Computed values

[DFT (PBEsol)] LaScNb₂O₈ (No. 82), -3% axial strain in the [001] direction: mean transverse strain = 0.717 %
[PET-OMAD-S (machine-learned potential)] Ga₃AlP₃Sb (No. 25): volume = 22 Å³ per atom
[r2SCAN meta-GGA] antimony(III) telluride, 2D sheet, isotropic in-plane strain of +2%: energy relative to the unstrained cell = 6.354 meV/atom, mean in-plane stress, positive in tension = 1.531 N/m
[DFT-LDA] Ca2LaNbO6 (Pmm2) (remark: doubtful: it includes the strain energy of another functional's geometry): formation energy = -3.2 eV per atom
[PBEsol+D3] CuSbCl₄ (No. 10): volume = 23 Å³ per atom
[SevenNet-0 (machine-learned potential)] W₃Mo₂Si₁₀ (No. 12), +3% axial strain in the [010] direction: volume = 14 Å³ per atom
[DFT (PBE)] TiSiC2 (P63mc): electron effective mass = 0.38 electron masses
[DFT (PBE)] MgZn₆O₇ (No. 44), biaxially strained by +2% in the (001) plane: longest distance from Mg to its first shell of neighbours = 1.996 Å, strain normal to the (001) plane = -3.068 %
[rigid-ion Morse (force field)] Si₃GeO₈ (No. 47), +0.5% axial strain in the [100] direction: energy relative to the unstrained cell = 0.271 meV/atom, uniaxial stress, positive in tension = 2.024 GPa
[PW91] diamond cubic silicon (No. 227): shear modulus (Hill average) = 62.72 GPa, Young's modulus (Hill average) = 152.3 GPa, elastic constant C11 = 153.4 GPa, elastic constant C12 = 56.66 GPa, elastic constant C44 = 74.63 GPa; vs measured: shear modulus 67 GPa (polycrystal, 298 K), Young's modulus 165 GPa, C11 165.8 GPa (cubic, 298 K), C12 63.9 GPa (diamond cubic, single crystal, 300 K, picosecond acoustics phonon imaging), C44 79.6 GPa (single crystal, 298 K, adiabatic)
[DFT (PBE)] MoVC2 (Pmma), +1.5% biaxial strain in the (010) plane: volume = 10 Å³ per atom
[PET-OMAD-S (machine-learned potential)] copper indium telluride (No. 160), biaxially strained by +0.8% in the (0001) plane: volume = 30 Å³ per atom; vs measured: unstrained CuInTe2 (I-42d): volume 29.33 Å³/atom (diffraction)
[optB88-vdW] ZnGeS₂ (No. 99): volume = 22 Å³ per atom
[r2SCAN meta-GGA] In₂GaAlS₆ (No. 187), at a pressure of 0.5 GPa: theoretical band gap = 0.8 eV
[DFT (PBEsol)] NiSi2 (Fm-3m): elastic constant C44 = 75.65 GPa, Poisson's ratio (Hill average) = 0.351, longitudinal speed of sound in a polycrystal = 6.837 km/s, transverse speed of sound in a polycrystal = 3.273 km/s, elastic Debye temperature = 465.4 K
[DFT (PBEsol)] MgZn₃O₄ (No. 6), biaxially strained by +1.5% in the (010) plane: volume = 12 Å³ per atom